| Crystal | Symmetry | Case | Functional | Remark | Result | experiment |
|---|---|---|---|---|---|---|
| wurtzite BP | P6₃mc | - | DFT-LDA | - | V/N 11.3 Å3/atom | BP (F-43m): volume = 11.68 Å³/atom (diffraction) |
| ordered Mg₀.₅Cd₀.₅Te | P4̄m2 | ε_biax = +2.4% in the (001) plane | HSE06 hybrid DFT | - | computed bandgap energy 2.16 eV | - |
| CaCuSi₃ | I4mm | - | GGA-PBEsol | - | room-temperature resistivity 12.9 micro-ohm cm | - |
| ordered Ca₂Zn₀.₅Cd₀.₅As₂ | Cm | - | r2SCAN meta-GGA | - | static relative permittivity 17.0 | - |
| half-Heusler IrNbSn | - | ε_biax = +1.6% in the (001) plane | DD-r2SCANH | - | computed bandgap energy 0.98 eV | - |
| ordered Ag₂ZnIn₀.₅Ga₀.₅ | Cmmm | uniaxially strained by +0.75% along [001] | r2SCAN meta-GGA | - | lattice constant a 5.826 Å; unit-cell parameter b 7.863 Å; length of lattice vector c 5.961 Å; density 9.082 g/cc; mean distance to the closest neighbouring atom 2.854 Å; minimum first-shell distance around Zn 2.843 Å | - |
| Ag₃Cl₅Fr₂ | C2/m | - | HSE06 hybrid DFT | - | computed direct band gap 3.729 eV | - |
| wurtzite BeO | P63mc | +3.6% shear strain between [0001] and [1-100] | r2SCAN-L | - | energy difference ΔE with respect to the unstrained lattice 3.956 meV per atom; shearing stress (τ) 5.088 GPa | - |
| SrCa2Ga4 | Immm | +1.2% biaxial strain in the (001) plane | HSE06 hybrid DFT | - | lowest optical phonon frequency at Γ (imaginary shown as negative) 66.06 1/cm | - |
| MoNZr | P31m | - | PET-OMat-S (machine-learned potential) | - | V/N 13.9 Å3/atom | - |
| IrPt | Pmma | - | HSE06 hybrid DFT | - | computed bandgap energy 0.00 eV | - |
| CdCu₂S₂Se₂Sn | Fmm2 | - | PET-MAD-S 1.6 (machine-learned potential) | - | shear modulus (VRH average) 21.96 GPa; Young's modulus (Voigt–Reuss–Hill average) 58.98 GPa; ν (Hill average) 0.343; polycrystalline longitudinal sound velocity 4.176 km s⁻¹; transverse elastic wave velocity in the polycrystal 2.041 km s⁻¹; θ_D from the mean sound velocity 240.5 K | - |
| As₃Ga₅N₂ | R3m | - | r2SCAN meta-GGA | - | ΔE_f -0.19 eV atom⁻¹ | - |
| ordered MnCd₀.₅Zn₀.₅O₂ | I4̄2m | - | PBEsol+SOC | not the ground state | computed bandgap energy 0.00 eV | - |
| CoPt8 | I4/mmm | - | MEAM (force field) | without LO-TO splitting | highest-frequency Γ mode without LO–TO splitting 184 1/cm | - |
| Cd3ZnS2Te2 | P3m1 | - | r2SCANh | - | computed direct band gap 1.053 eV | - |